With Boltzmann equation in PET-MAD, on a structure that the potential relaxed and DFT didn't, we obtain for Lu2HfGe2B2O12 (R-3) (temperature: 300) a mean lattice thermal conductivity at 300 K by the Boltzmann equation in a learned potential of 7.14 W/(m K), a lattice thermal conductivity in its best direction at 300 K by the Boltzmann equation in a learned potential of 8.38 W/(m K), a lattice thermal conductivity in its worst direction at 300 K by the Boltzmann equation in a learned potential of 4.67 W/(m K), a ratio of the best direction's lattice thermal conductivity to the worst's at 300 K by the Boltzmann equation in a learned potential of 1.80, a mean lattice thermal conductivity with one isotope of each element at 300 K by the Boltzmann equation in a learned potential of 7.22 W/(m K) and a mean width of the phonons, as a share of their frequency, at 300 K by the Boltzmann equation in a learned potential of 1.25 %.

Calculations on HfSbTe (P4/nmm, tetragonal) with r2SCAN, intrinsic part, bands filled at 300 K yield a spin Hall conductivity in r2SCAN with the spin along its own flow of 27 ħ/e S/cm and a spin Hall conductivity in r2SCAN of 24 ħ/e S/cm.

Calculations on Mo3AlO8 (P-1, triclinic) with DFT-r2SCAN yield a volume of 10.5 Å³ per atom.

Calculations on Zr4Li2N5 (P-3m1, trigonal) with DFT-r2SCAN yield a shear modulus of 140 GPa and a Young's modulus of 339 GPa.

With r2SCAN0, we obtain for SrB2O4 (Pccn) a net moment of 0.00 μB per atom.

Calculations on GaNaGeSi2As2 (R3m, rhombohedral) with r2SCAN+rVV10 yield a volume of 23.1 Å³ per atom.

With rev-vdW-DF2, we obtain for AuBiPb3S5 (R3m, rhombohedral) an energy of formation of -0.43 eV per atom.

Calculations on YMgSi2O5N (C2) with DFT-HSE06 yield a theoretical band gap of 6.48 eV.

Calculations on TlSb2O6 (P-31m) with DFT (LDA) yield a volume of 13.6 Å³ per atom.

With Boltzmann equation in PET-MAD, on a structure that the potential relaxed and DFT didn't, we obtain for Bi2Mg2Ca (P-3m1, trigonal) (temperature: 300, grain: 50) a share of the lattice thermal conductivity that is tunnelling between modes at 300 K by the Boltzmann equation in a learned potential of 1.07 %, a share of the heat-carrying phonons' scattering that is by four-phonon collisions at 300 K by the Boltzmann equation in a learned potential of 14.0 %, a free path beyond which half of the heat is carried at 300 K by the Boltzmann equation in a learned potential of 56.5 nm, a lattice thermal conductivity along a at 300 K by the Boltzmann equation in a learned potential of 3.96 W/(m K), a lattice thermal conductivity along b at 300 K by the Boltzmann equation in a learned potential of 3.96 W/(m K) and a lattice thermal conductivity along c at 300 K by the Boltzmann equation in a learned potential of 4.02 W/(m K). As measured, it has a thermal conductivity of 2.9 W/(m K) (polycrystal, 302 K, less the electrons' part) and a thermal conductivity of 2.91 W/(m K) (polycrystal, 295 K, less the electrons' part, measured total less Wiedemann-Franz electronic part).

Calculations on V3Ta2Ge (P63/mmc, hexagonal) with DFT-r2SCAN yield a bulk modulus of 199 GPa.

With rev-vdW-DF2, we obtain for Bi4GeSe7 (P-3m1, trigonal) a density of 7.23 g/cm³ and an energy above competing phases of 4 meV/atom.